Simulation summary

Q: What does DFT (r2SCAN) give for BaCuAl2 (R-3m, No. 166)?
A: The real permittivity ε′ at 633 nm is 1.4 and the dielectric loss factor ε″ at 633 nm wavelength is 11.

Q: What does DFT (r2SCAN) give for barite-type EuSO4?
A: The onset of opposite-spin states below the top of the valence band is 4.86 eV and the absolute difference between majority- and minority-spin CBM energies is 0.40 eV.

Q: What does DFT (r2SCAN) give for LaNiPtSn2 (P2_1/m, No. 11)?
A: The unscreened free-electron (Drude) plasma energy is 4.07 eV, the minimum unscreened plasma energy over polarizations is 2.96 eV, the lowest-energy plasmon is 12.98 eV, the plasmonic quality factor −ε_1/ε_2 at 633 nm is 0.14, the solar absorptance of an opaque sample is 44 % and the visible light transmittance of a 10 nm film is 35 %.

Q: What does DFT (r2SCAN) give for CaNi4Zn8 (I4/mmm, No. 139)?
A: The closest Ni–Zn contact distance is 2.47 angstrom and the closest Ca–Zn contact distance is 2.88 angstrom.

Task: estimate the DFT (r2SCAN) result for Y3Rh2Ge4 (C2/m, No. 12).
Answer: interband imaginary permittivity ε″ at 0.5 eV 53, interband imaginary permittivity ε″ at 0.75 eV 38, interband imaginary permittivity ε″ at 1 eV 29, interband imaginary permittivity ε″ at 1.25 eV 23, interband imaginary permittivity ε″ at 1.5 eV 21 and interband imaginary permittivity ε″ at 2 eV 18

Q: What does r2SCAN+rVV10 give for Ba4P2O (I4/mmm, No. 139)?
A: The electron effective mass in the ab plane is 0.24 m0 and the effective electron mass in the c direction is 0.83 m0.

Q: What does DFT (r2SCAN) give for K2PrNpO6 (Fm-3m, No. 225) (remark: 4f levels left out)?
A: The E above hull is 32 meV atom⁻¹ and the calculated density is 5.46 g/cm³.

Task: estimate the r2SCAN+U shifted to the HSE06 gap result for LiTiMoO4 (Cmcm, No. 63).
Answer: refractive index extrapolated to infinite wavelength 2.19, ion-clamped dielectric constant 4.79, index of refraction n for 589 nm light 2.30, long-wavelength Δn 0.132, Δn at 589 nm 0.146 and Abbe number (ν_d) 12

Task: estimate the DFT (r2SCAN) result for Ir2HfGa (P4/mmm, No. 123).
Answer: E_form -0.82 eV atom⁻¹

Task: estimate the DFT (r2SCAN) result for RhCu7 (Fm-3m, No. 225).
Answer: Bader volume averaged over Rh sites 15.4 Å^3 and Bader volume averaged over Cu sites 11.3 Å^3

Task: estimate the r2SCAN+rVV10 result for Ba3Ge2Sb2 (Immm, No. 71).
Answer: Bader volume averaged over Ba sites 30.9 Å^3, Bader volume averaged over Ge sites 30.1 Å^3 and Bader volume averaged over Sb sites 46.0 Å^3

Q: What does DFT (r2SCAN) give for LaPd4Sb2 (P4_2/mnm, No. 136)?
A: The bulk modulus is 120 GPa.

Q: What does DFT (r2SCAN) give for Ho(SeO3)F (P2_1/c, No. 14)?
A: The B/G ratio is 1.52, the longitudinal acoustic velocity is 4.62 km/s, the transverse acoustic velocity is 2.73 km/s, the Debye velocity is 3.03 km/s, the Debye temperature is 381 K and the minimum lattice contribution to the thermal conductivity is 1.0 W/mK.

Task: estimate the r2SCAN+U result for Li2Mn5O10 (P-1, No. 2).
Answer: Bader volume averaged over Li sites 3.2 Å^3, Bader volume averaged over Mn sites 7.3 Å^3 and Bader volume averaged over O sites 13.2 Å^3

Task: estimate the DFT (r2SCAN) result for Li5Ni3N3 (P-62m, No. 189).
Answer: average net Bader charge per Li atom 0.87 e, average net Bader charge per Ni atom 0.17 e and average net Bader charge per N atom -1.63 e

Task: estimate the r2SCAN+rVV10 shifted to the HSE06 gap result for C18H15BrF3NO (P1, No. 1).
Answer: direct absorption onset at α = 1 μm⁻¹ 4.54 eV, computed absorption onset energy minus bandgap 0.02 eV, direct absorption onset at α = 10 μm⁻¹ 4.76 eV, direct absorption coefficient at 589 nm 0.00 per μm and theoretical maximum power conversion efficiency of a 0.5 μm thick solar cell from direct absorption 0.0 %

Q: What does r2SCAN+rVV10 give for Sr2InGaSe5 (Cmc2_1, No. 36)?
A: The average net Bader charge per Sr atom is 1.52 e, the average net Bader charge per In atom is 1.22 e, the average net Bader charge per Ga atom is 1.06 e and the average net Bader charge per Se atom is -1.07 e.

Task: estimate the DFT (r2SCAN) result for TiCu2Si2 (I4/mmm) (remark: metallic, and in good metals electrons carry most of the heat).
Answer: B/G ratio 2.61, longitudinal acoustic velocity 6.32 km/s, transverse acoustic velocity 3.18 km/s, Debye velocity 3.57 km/s, Debye temperature 447 K and minimum lattice contribution to the thermal conductivity 1.2 W/mK

Task: estimate the DFT (r2SCAN) result for Sc6AsP2S3 (C2/m, No. 12).
Answer: interband imaginary permittivity ε″ at 3 eV 7.6 and interband imaginary permittivity ε″ at 5 eV 7.3

Q: What does DFT (r2SCAN) give for Ta2RhC (R-3m)?
A: The Fermi-level density of states g(E_F) in the presence of SOC is 0.42 per eV per atom and the cohesive energy with SOC is 7.55 eV atom⁻¹.

When LiBa3Ru2O9 (P63/mmc) is measured, the volume is 13.65 Å³/atom (293 K, diffraction).
Task: estimate the DFT (r2SCAN) result for LiBa3Ru2O9 (Cmcm, No. 63).
Answer: volume 13.7 Å^3/atom

Q: What does DFT (r2SCAN) give for BaAg2Al3 (P6/mmm, No. 191)?
A: The average net Bader charge per Ba atom is 1.17 e, the average net Bader charge per Ag atom is -1.06 e and the average net Bader charge per Al atom is 0.32 e.

Q: What does DFT (r2SCAN) give for Sr2(OH)2BrCl (P3m1, No. 156)?
A: The electron DOS effective mass is 0.40 m0, the N_c at 300 K is 6.3e+18 cm^-3, the energy separation to the next conduction band is 0.98 eV, the effective mass of holes is 3.1 m0, the hole DOS effective mass is 6.0 m0 and the effective density of states in the valence band at 300 K is 3.7e+20 cm^-3.

Task: estimate the r2SCAN+U result for Bi6CoO8(SO4)2 (C2, No. 5).
Answer: B/G ratio 1.89, longitudinal acoustic velocity 3.43 km/s, transverse acoustic velocity 1.91 km/s, Debye velocity 2.13 km/s, Debye temperature 259 K and minimum lattice contribution to the thermal conductivity 0.68 W/mK